Formula & Space group & System & Method & Remark & Result & lab value \\
\hline
Y4N3 & #139 & - & SevenNet-0 (machine-learned potential) & - & E_f -1.4 eV/atom & - \\
ordered CuIn0.5Ga0.5SeS & #42 & - & B3LYP & - & calculated E_g 1.4 eV & CuIn0.5Ga0.5SeS (alloy, I-42d): band gap 1.56 eV (nanostructure, 295 K, optical absorption) \\
Ag2Te & Cmcm & - & HSEsol & - & calculated min. direct gap 0.924 eV & - \\
CsAg2Cl3 & #71 & - & r2SCAN meta-GGA & - & D_calc 4.434 g cm⁻³; mean nearest-neighbour distance 2.772 Å; cell length a 4.500 Å; b lattice parameter 5.593 Å; unit-cell parameter c 13.54 Å; average Cs-site bond length (8 nearest neighbors) 3.590 Å & - \\
YC2 & #65 & - & BEEF-vdW & doubtful: the cells may differ in a second way, such as a distortion that only some of them made, so their differences needn't come from the stated change & average volume per atom 11 A^3/atom & YC2 (I4/mmm): volume 13.95 Å³/atom (diffraction) \\
Sc3Al4Ge2 & #189 & - & SevenNet-l3i5 (machine-learned potential) & - & lowest zone-centre optic mode frequency (negative when imaginary) 99.17 1/cm & - \\
GeAlSbSe & #156 & - & r2SCAN+rVV10 & doubtful & m_h* (harmonic average over directions) 0.231 m_0 & - \\
Cu2MnI4 & #121 & - & HISS & - & m_h* (harmonic average over directions) 0.691 m_0; largest single-site spin moment (m_max) 4.684 Bohr magnetons & - \\
MgYIr2Ga2 & #164 & - & r2SCAN meta-GGA & - & average volume per atom 18 A^3/atom & - \\
ordered Sn0.5Ge2.5C & #35 & at 4 GPa & r2SCAN meta-GGA & - & lowest zone-centre optic mode frequency (negative when imaginary) 82.21 1/cm & - \\
CdGa2O4 & P-42m & +2.4% biaxial strain in the (001) plane & r2SCAN meta-GGA & without LO-TO splitting & highest phonon wavenumber at q = 0 (without LO–TO splitting) 675 1/cm & - \\
Li6PO5I & #216 & - & DFT (PBEsol) & - & B_0 61 GPa & - \\
ZrSi2 & #63 & -3% uniaxial strain along [100] & MS-B86bl & - & average volume per atom 16 A^3/atom & unstrained ZrSi2 (Cmcm): volume 16.79 Å³/atom (diffraction) \\
MnAgZnIn & #99 & -2.25% uniaxial strain along [110], other dimensions held & AM05 & - & mean Fermi speed 4.006 10⁵ m/s; largest single-site spin moment (m_max) 2.896 Bohr magnetons; energy relative to the unstrained structure 4.177 meV/atom; tension-positive uniaxial stress -3.378 GPa & - \\
CsZnAs & #129 & - & DFT-LDA & - & lowest zone-centre optic mode frequency (negative when imaginary) 47.42 1/cm & - \\
IrCu2Al3 & #164 & - & HSE06 hybrid DFT & - & calculated E_g 0.0 eV & - \\